Computed values

With DFT-r2SCAN, we obtain for monoclinic BaCdSn2Se4 (C2/m, no. 12) (same cell size and shape as PbCdSn2Se4) (remark: without LO-TO splitting) a highest phonon wavenumber at q = 0 (without LO–TO splitting) of 176 cm⁻¹.
With DFT-PBEsol, we obtain for orthorhombic Ti5Nb (Cmmm, no. 65) (remark: without LO-TO splitting) a highest phonon wavenumber at q = 0 (without LO–TO splitting) of 231 cm⁻¹.
Calculations on hexagonal ordered Fr3SeI0.5Br0.5 (P-6m2, no. 187) (biaxial ε∥ = -1%, (0001) plane) with DFT-PBEsol (remark: without LO-TO splitting) yield a highest phonon wavenumber at q = 0 (without LO–TO splitting) of 142 cm⁻¹.
Calculations on rhombohedral Be2CdZn2Se5 (R3m, no. 160) with DFT-r2SCAN (remark: without LO-TO splitting) yield a highest phonon wavenumber at q = 0 (without LO–TO splitting) of 546 cm⁻¹.
Calculations on Mo2AlC MAX phase (P63/mmc) with DFT-HSE06 (remark: without LO-TO splitting) yield a highest phonon wavenumber at q = 0 (without LO–TO splitting) of 684 cm⁻¹.
With rVV10, we obtain for monoclinic SnBrI3 (P2_1, no. 4) (under an applied pressure of 3 GPa) (remark: without LO-TO splitting) a highest phonon wavenumber at q = 0 (without LO–TO splitting) of 243 cm⁻¹.
Experimentally, MgSiO3 (R-3) has a highest zone-centre phonon of 802 cm⁻¹ (powder, 293 K, Raman spectroscopy). With MACE-MPA-0 (machine-learned potential), we obtain for bridgmanite (MgSiO3) (Pnma, no. 62) (remark: without LO-TO splitting) a highest phonon wavenumber at q = 0 (without LO–TO splitting) of 825 cm⁻¹.
With DFT-HSE06, we obtain for IrCuAl2 (P63mc) (remark: without LO-TO splitting) a highest phonon wavenumber at q = 0 (without LO–TO splitting) of 386 cm⁻¹.
With rVV10, we obtain for monoclinic SrIn2I4 (C2/m, no. 12) (biaxial ε∥ = -2.4%, (010) plane) (remark: without LO-TO splitting) a highest phonon wavenumber at q = 0 (without LO–TO splitting) of 138 cm⁻¹.
Calculations on trigonal Ge2Y2S5 (P-3m1, no. 164) with r2SCAN+rVV10 (remark: without LO-TO splitting) yield a highest phonon wavenumber at q = 0 (without LO–TO splitting) of 312 cm⁻¹.
Calculations on orthorhombic IrNiCu2 (Pmm2, no. 25) with PET-OMat-S (machine-learned potential) (remark: without LO-TO splitting) yield a highest phonon wavenumber at q = 0 (without LO–TO splitting) of 240 cm⁻¹.
Calculations on ilmenite-type CdSnO3 (-0.75% axial strain in the [11-20] direction) with DFT-r2SCAN (remark: without LO-TO splitting) yield a highest phonon wavenumber at q = 0 (without LO–TO splitting) of 625 cm⁻¹.
Calculations on orthorhombic ordered Cd0.2Hg0.2Zn0.6Se (Imm2, no. 44) with DFT-r2SCAN (remark: without LO-TO splitting) yield a highest phonon wavenumber at q = 0 (without LO–TO splitting) of 227 cm⁻¹.
Measurements on unstrained Sn (beta-Sn, body-centred tetragonal, I41/amd) find a highest zone-centre phonon of 125.1 cm⁻¹ (300 K, Raman scattering). Calculations on white tin (Sn) (+0.5% axial strain in the [001] direction) with DFT-PBEsol (remark: without LO-TO splitting) yield a highest phonon wavenumber at q = 0 (without LO–TO splitting) of 132 cm⁻¹.
Calculations on hexagonal AuAg4In3 (P-6m2, no. 187) with PET-OMat-S (machine-learned potential) (remark: without LO-TO splitting) yield a highest phonon wavenumber at q = 0 (without LO–TO splitting) of 153 cm⁻¹.
Calculations on tetragonal Co2B (I4/mcm, no. 140) (+1.6% biaxial (001) strain at constant perpendicular cell length) with DFT-PBEsol (remark: without LO-TO splitting) yield a highest phonon wavenumber at q = 0 (without LO–TO splitting) of 488 cm⁻¹.